{"compound": "NbCuGaAl", "space_group": "Pmmm, no. 47", "system": "(010) surface", "method": "r2SCAN", "surface energy per unit area [J/m2]": 2.04}
{"compound": "BaTa2Nb5O9", "space_group": "P4/mmm, no. 123", "method": "PBEsol", "average volume per atom [Å³ per atom]": 12.6}
{"compound": "Ga2Ge2S7", "space_group": "Cmc21, no. 36", "method": "r2SCAN", "ρ [g/cc]": 3.35, "energy relative to competing phases [meV per atom]": 23, "crystal binding energy relative to isolated atoms [eV/atom]": 3.67}
{"compound": "CeV4O12", "space_group": "P4/nbm", "method": "r2SCAN", "magnetic moment [μ_B/atom]": 0.00}
{"compound": "zirconium(IV) sulfide", "space_group": "P-3m1, no. 164", "system": "(0001) surface", "method": "r2SCAN+rVV10", "ionization potential [eV]": 6.77, "observed": "ZrS2 (P-3m1): ionisation energy 6.9 eV (single crystal, (001) face, photoemission threshold)"}
{"compound": "KCo2S2", "space_group": "I4/mmm, no. 139", "method": "r2SCAN", "average volume per atom [Å³ per atom]": 18.4}
{"compound": "Mg4HfN4", "space_group": "P-3m1", "method": "r2SCAN", "E_f [eV/atom]": -1.01}
{"compound": "Zn2GeSiAs4", "space_group": "I-4, no. 82", "method": "HSE06", "E_f [eV/atom]": -0.25}